Computed values

- wurtzite CdS [P63mc], +2.4% biaxial strain in the (11-20) plane, other dimensions held: GGA-PBEsol hole effective mass (harmonic mean over directions) 0.306 m_0, energy relative to the unstrained structure 10.44 meV atom⁻¹, avg. in-plane stress (+ = tension) 2.974 GPa; vs lab value: unstrained CdS (P63mc): hole mass = 0.8 m_e (density-of-states)
- Co3NiSi8 [Pm-3m], at 12 GPa: GGA-PBE average DOS within approximately ±0.4 eV of the Fermi level 0.278 states/eV per atom
- In2S3 [R-3m], +1.5% biaxial strain in the (0001) plane, other dimensions held: PET-OMat-S+D3(BJ) (machine-learned potential) energy relative to the unstrained structure 4.710 meV atom⁻¹, avg. in-plane stress (+ = tension) 2.156 GPa
- Ag2GaFeTe4 [I-4, no. 82]: BLYP (remark: doubtful: it includes the strain energy of another functional's geometry) formation energy per atom 0.02 eV per atom
- MgCd3S2Se2 [P3m1, no. 156]: GGA-PBEsol Debye temperature from elastic wave velocities 210.8 K
- NiO [R-3m, no. 166]: GGA-PBEsol electron band mass 0.90 m_0
- AsGaS2Te [Imm2]: GGA-PBEsol formation energy per atom -0.14 eV per atom
- Zn2SeTe [P3m1, no. 156]: GGA-PBE calculated smallest valence-to-conduction band gap at the same k-point 0.443 eV; vs lab value: ZnSe0.5Te0.5 (alloy, F-43m): band gap = 2.12 eV
- Pd3Nb2S8 [Pbam], -1.5% biaxial strain in the (001) plane: r2SCANh calculated electronic band gap 1.32 eV
- Zr2CN [P4/mmm], -1.5% uniaxial strain along [001]: DFT-LDA (remark: without LO-TO splitting) highest optical phonon frequency at Γ 567 1/cm
- wurtzite AlSb [P6_3mc, no. 186], (0001)-plane biaxial strain: +0.75%: GGA-PBEsol (remark: without LO-TO splitting) highest optical phonon frequency at Γ 316 1/cm; vs lab value: unstrained AlSb (F-43m): highest zone-centre phonon = 319 cm⁻¹ (infrared reststrahlen reflectivity)
- PbZn4SeTe4 [R3m, no. 160]: DFT-LDA average volume per atom 28.7 A^3/atom
- AuNi3Sn4 [P2/m, no. 10]: PW91 average DOS within approximately ±0.2 eV of the Fermi level 0.548 states/eV per atom
- LiPtF6 [R-3, no. 148]: GGA-PBE average volume per atom 12.8 A^3/atom
- VPtS2Se2 [P2/m, no. 10]: DFT-LDA (remark: doubtful: it includes the strain energy of another functional's geometry) formation energy per atom -0.54 eV per atom
- YAl4BN6 [P3m1], at 6 GPa: GGA-PBE relative volume change -3.198 %
- CuInW2O8 [C2/c, no. 15]: GGA-PBEsol calculated smallest valence-to-conduction band gap at the same k-point 0.708 eV
- MnP-type PtGe [Pnma]: GGA-PBE calculated electronic band gap 0.00 eV; vs lab value: band gap = 0 eV (a metal, no gap)
- InGaSSe, sheet, -1% biaxial strain in its plane: r²SCAN hole effective mass (harmonic mean over directions) 0.298 m_0, energy relative to the unstrained structure 1.937 meV atom⁻¹, average in-plane stress (tensile positive) -0.948 N/m
- BaCaNb2O6 [P4/mmm, no. 123]: GGA-PBEsol crystal density 5.842 g/cc, average nearest-neighbor distance 2.165 Å, cell length a 4.031 Å, lattice constant c 8.032 Å, average of the 6 shortest interatomic distances from the Nb site 2.013 Å
- tetragonal Ruddlesden-Popper Sr3Hf2O7 [I4/mmm], +2.4% uniaxial strain along [110]: CHGNet 0.3.0 (machine-learned potential) average volume per atom 15.1 A^3/atom
- LiBr2F [P4/mmm]: PET-MAD-S 1.6 (machine-learned potential) (remark: doubtful: the cell is unstable against strain in DFT) elastic modulus C11 64.69 GPa, elastic modulus C12 -3.33 GPa, elastic modulus C13 9.72 GPa, elastic modulus C33 86.89 GPa, elastic modulus C44 -7.03 GPa
- SnGeO2 [Cm, no. 8]: vdW-DF-cx calculated smallest valence-to-conduction band gap at the same k-point 1.780 eV
- MoCu5 [R-3c, no. 167], +3% biaxial (0001) strain at constant perpendicular cell length: DFT-LDA calculated electronic band gap 0.00 eV